## calcite-type BO3V, +0.5% biaxial strain in the (0001) plane
revPBE results
magnetic moment: 0.40 μB/atom
measured: unstrained BO3V (R-3c): net moment 0.362 μB/atom (from static magnetisation)

## LiRhF6 [R-3]
RPBE results
magnetic moment: 0.25 μB/atom